* RhSn4 (space group Pmma): DFT-r2SCAN atomic volume 24.4 A^3/atom
* Li2CuVS4 (space group I-4): DD-RSH-CAM with spin-orbit coupling theoretical minimum direct energy gap less the fundamental gap with the dielectric-dependent range-separated hybrid DD-RSH-CAM 0.35 eV
* Li4VTcO8 (space group F-43m): DFT-r2SCAN heat of formation -2.17 eV atom⁻¹
* Ca4MnO5 (space group P21/m): r2SCAN+U theoretical electronic band gap 3.29 eV
* NaSrSb (space group P-62m): DFT-r2SCAN mass density 4.03 g/cc, formation energy ΔE_cp relative to the most competing phases -86 meV atom⁻¹, atomisation energy per atom 2.84 eV atom⁻¹
* CsNiO2 (space group C2/m): r2SCAN+U (remark: the magnetic order is undecided) largest local moment 0.82 μB, μ_0M 0.13 T, energy advantage of parallel spin alignment over the best alternative arrangement -0.3 meV per magnetic atom
* PtSi2P2 (space group P21/c): HSEsol theoretical electronic band gap 0.00 eV
* silver selenogallate (space group P3221): r2SCAN+rVV10 heat of formation -0.45 eV atom⁻¹; vs lab value: AgGaSe2 (I-42d): formation enthalpy -239.4 kJ/mol (298 K, EMF)
* lithium selenoindate (space group Ibam): DFT-HSE06 theoretical direct band gap 2.50 eV; vs lab value: LiInSe2 (Pna21): band gap 2.83 eV (300 K, UV-vis-NIR transmission)
* Zr3Bi (space group P63/mmc): DFT-r2SCAN heat of formation -0.23 eV atom⁻¹
* Co2Mn2O5(OH)3 (space group P1): r2SCAN+rVV10 theoretical direct band gap 0.43 eV
* Ti2VRu2PdSb3 (space group Imm2), NM calculation: DFT-r2SCAN mass density 8.01 g/cc, atomisation energy per atom 4.83 eV atom⁻¹
* palladium(IV) fluoride (space group R-3): DFT-r2SCAN mass density 4.78 g/cc, formation energy ΔE_cp relative to the most competing phases 115 meV atom⁻¹, atomisation energy per atom 2.77 eV atom⁻¹
* Ca2CoO2Br2 (space group I4/mmm): r2SCAN+U+rVV10 largest local moment 2.44 μB, μ_0M 0.00 T, energy advantage of parallel spin alignment over the best alternative arrangement -120 meV per magnetic atom
* KPdI3 (space group Cmmm): r2SCAN+rVV10 mass density 4.05 g/cc, formation energy ΔE_cp relative to the most competing phases 141 meV atom⁻¹, atomisation energy per atom 2.64 eV atom⁻¹
* CaBiI3 (space group P21/m): r2SCAN+rVV10 net magnetization 0.00 μ_B/atom
* BaZrO3 (space group Imma): r2SCAN+rVV10 mass density 6.23 g/cc, formation energy ΔE_cp relative to the most competing phases -54 meV atom⁻¹, atomisation energy per atom 7.02 eV atom⁻¹; vs lab value: BaZrO3 (cubic, Pm-3m): density 6.26 g/cm³ (theoretical (X-ray) density)
* YPaO4 (space group C2/m): DFT-r2SCAN atomic volume 12.9 A^3/atom
* manganic fluoride (space group C2/m): r2SCAN+U mass density 3.67 g/cc, formation energy ΔE_cp relative to the most competing phases 83 meV atom⁻¹; vs lab value: MnF3 (triclinic, distorted rhombohedral, P-1): density 3.66 g/cm³ (powder, X-ray diffraction)
* LiFeF3 (space group Cmc21): DFT-r2SCAN mass density 3.60 g/cc, formation energy ΔE_cp relative to the most competing phases 39 meV atom⁻¹, atomisation energy per atom 4.44 eV atom⁻¹
* Hf2PdSi (space group Amm2): DFT-PBE net magnetization 0.00 μ_B/atom
* Mg2AsN3 (space group Cc): PET-MAD, harmonic (on a structure that the potential relaxed and DFT didn't) wavenumber of the lowest-lying q = 0 optical phonon computed with an ML potential (negative for an unstable mode) 164 cm-1, MLIP highest zone-center phonon frequency without the non-analytical correction 832 cm-1, lowest phonon frequency at cell-doubling wavevectors from a machine-learning potential (negative if imaginary) 104 cm-1, most negative phonon frequency (MLIP, 0 if no imaginary modes) 0 cm-1, maximum phonon frequency (machine-learning potential) 881 cm-1, mean phonon frequency ⟨ω⟩ (MLIP) 439 cm-1
* FeCrF6 (space group P21/c): r2SCAN+U heat of formation -2.83 eV atom⁻¹
* LiOH·H2O (space group P2): r2SCAN+D4 heat of formation -1.27 eV atom⁻¹; vs lab value: LiOH(H2O) (C2/m): formation enthalpy -790.5 kJ/mol (298 K)